Simulation summary

When Si2GeC (Cm) (at 4 GPa) is calculated with PBE+D3, the volume is 14.7 Å^3/atom.
When Ti4Si3Ge (P2/m) is calculated with DFT-PBE, the E_f is -0.51 eV per atom.
We ran DFT-PBEsol on tetragonal zirconium(IV) oxide and found that its lowest q = 0 optical phonon frequency ν_opt (minus sign if imaginary) is 117.5 cm⁻¹ and its orientationally averaged electronic relative permittivity εr,∞ is 5.594. As measured, it has an electronic permittivity of 4.9 (tetragonal, average over directions).
We ran DFT-PBEsol on zinc blende copper monochloride (ε_[001] = +2%, uniaxial) (remark: without LO-TO splitting) and found that its highest Γ-point phonon frequency is 174 cm⁻¹. When unstrained CuCl (F-43m) is measured, the highest zone-centre phonon is 173 cm⁻¹ (single crystal, 80 K, Raman).
We ran DFT-PBEsol on Sn2SSe (R-3m) and found that its volume is 25.0 Å^3/atom.
When YSc2GaN4 (I4/mmm) is calculated with DFT-r2SCAN, the E_f is -1.51 eV per atom.
We ran DFT-PBEsol on PtPdAu2 (P2/m) (ε_[100] = +1.5%, uniaxial) and found that its calculated electronic band gap is 0.00 eV.
We ran DFT-PBEsol on a two-dimensional (2D) nanosheet of TiVSe2Te2 (under an in-plane biaxial strain of -2%) and found that its calculated electronic band gap is 0.00 eV.
We ran DFT-PBEsol on CuGaO2 (copper(I) gallium oxide) (Cmc2_1) (at 2.5 gigapascals) (remark: doubtful) and found that its mean density of states in a window of roughly ±0.2 eV centred on EF is 0.094 states/eV per atom.
We ran PET-MAD-S 1.6 (machine-learned potential) on Ga5BP6 (Cm) and found that its volume is 18.5 Å^3/atom.
We ran GFN1-xTB (tight binding) on InGaN2 (Cm) (-2.25% biaxial strain in the (010) plane, other dimensions held) and found that its E(ε) − E(0) is 10.28 meV/atom and its mean in-plane stress (negative in compression) is -5.151 GPa.
We ran DFT-PBE on awaruite (Ni3Fe) and found that its a is 3.544 Å, its ρ_calc is 8.654 g cm⁻³ and its mean NN distance is 2.506 Å. Measurements on it find a = 3.54 Å (L1_2).
When a two-dimensional (2D) nanosheet of GeBr2 (germanium(II) bromide) is calculated with revPBE, the E_vac − E_VBM is 6.63 eV.
When Hf2V2Si3Ge (Pm) ((001) biaxial strain, ε∥ = +2.4%, ε⊥ = 0) is calculated with DFT-r2SCAN, the calculated electronic band gap is 0.00 eV.
We ran DFT (LDA) on L12 MnPd3 (Pm-3m) and found that its net magnetization is 1.07 μB per atom.
We ran rigid-ion Morse (force field) on Sn3SiO8 (Immm) and found that its lowest q = 0 optical phonon frequency ν_opt (minus sign if imaginary) is 130.5 cm⁻¹.